Simulation summary

DFT-PBE predicts that ordered Na0.5Li0.5C (C2/c, monoclinic) has a V/N of 15.0 Å³/atom. DFT-PBE gives the cobalt indium nitride Co3InN (Pm-3m, cubic) (-1% uniaxial strain along [111]) an a-axis length of 3.848 Å, a D_calc of 8.908 g cm⁻³, an average nearest-neighbour interatomic distance of 2.081 Å, a shortest N–X distance (X in the first shell) of 1.924 Å, a distance from nitrogen to the furthest atom in its first coordination sphere of 1.924 Å and a mean lateral strain ε_lat of 0.310 %. When unstrained Co3InN (Pm-3m) is measured, a = 3.854 Å (powder diffraction). DFT-PBEsol predicts that niobium digermanide (I4/mmm, tetragonal) (at 3 GPa) (remark: without LO-TO splitting) has an ω_max(Γ) of 229 cm-1. EAM (force field) predicts that 3C-elemental silver has an aggregate compressional wave velocity VP of 3.819 km s⁻¹, a transverse sound velocity vt of the polycrystalline aggregate of 1.871 km s⁻¹ and an elastic-constant Debye temperature TD of 242.8 K. Experimentally, it has a longitudinal speed of sound of 3650 m/s (298 K), a transverse speed of sound of 1.61 km/s (polycrystal, 295 K) and a Debye temperature of 225 K (fcc, bulk value). DFT-PBE predicts that LFP (R-3, rhombohedral) (remark: not the ground state) has a ΔHf of -1.89 eV/atom. Experiment gives LiFePO4 (triphylite, Pnma) a formation enthalpy of -1616 kJ/mol (298 K). revTPSS predicts that H4CuO2Cl2 (C2/m, monoclinic) (remark: not the ground state) has a maximum local spin moment of 0.636 μB. DFT-PBEsol predicts that zinc-blende indium(III) phosphide (F-43m, cubic) (+1% biaxial strain in the (001) plane) has a calculated minimum direct band gap of 0.231 eV. Experimentally, unstrained InP (zincblende, F-43m) has a band gap of 1.34 eV (298 K, direct). rSCAN predicts that zinc-blende GaAs (F-43m) (+1.5% biaxial strain in the (001) plane) has a calculated band gap of 0.67 eV. Experiment gives unstrained GaAs (F-43m) a band gap of 1.43 eV (bulk). DFT-r2SCAN gives the rubidium nickel fluoride Rb2NiF5 (Cmcm, orthorhombic) a maximum local spin moment of 0.870 μB. DFT-PBEsol gives CsNaO8I2 (R-3m) an a-axis length of 6.001 Å, a c lattice constant of 21.20 Å and a D_calc of 4.051 g cm⁻³. DFT-PBE predicts that Ba2ZrTiO6 (P4/mmm) has a D_calc of 5.960 g cm⁻³, an average nearest-neighbour interatomic distance of 2.200 Å, an a-axis length of 4.153 Å, a c lattice constant of 8.235 Å and a mean distance between the barium site and the 12 closest atoms of 2.929 Å. rigid-ion Morse (force field) predicts that ideal beta-cristobalite germania (Fd-3m, cubic) has a Voigt–Reuss–Hill shear modulus of 33.35 GPa, a VRH-averaged elastic modulus E of 91.37 GPa, a single-crystal elastic constant C11 of 140.1 GPa, a single-crystal elastic constant C12 of 105.3 GPa and a single-crystal elastic constant C44 of 51.42 GPa. When GeO2 (amorphous, vitreous) is measured, the Young's modulus is 43.3 GPa (298 K). When GeO2 (rutile structure, P42/mnm) is measured, the shear modulus is 150.8 GPa (298 K, isotropic average). AM05 predicts that tricopper antimonide (Pmmn, orthorhombic) (on the lattice of Ni3Sb) has a DOS within ~0.2 eV of EF of 0.154 states/eV per atom. DFT-PBE gives bcc potassium metal a V/N of 73.2 Å³/atom. Measurements on K (Im-3m) find a volume of 75.62 Å³/atom (diffraction). DFT (LDA) gives mercury(II) oxide (P3221, trigonal) (+1.5% biaxial strain in the (0001) plane, other dimensions held) a strain energy per atom of 2.076 meV per atom and an average in-plane stress (tensile positive) of 1.402 GPa. DFT-PBEsol predicts that the titanium tantalum aluminum carbide TiTaAlC (P-3m1, trigonal) (P-3m1 order with 0% unlike pairs) has an a-axis length of 3.055 Å, a c lattice constant of 13.77 Å, a D_calc of 7.990 g cm⁻³ and an average nearest-neighbour interatomic distance of 2.312 Å.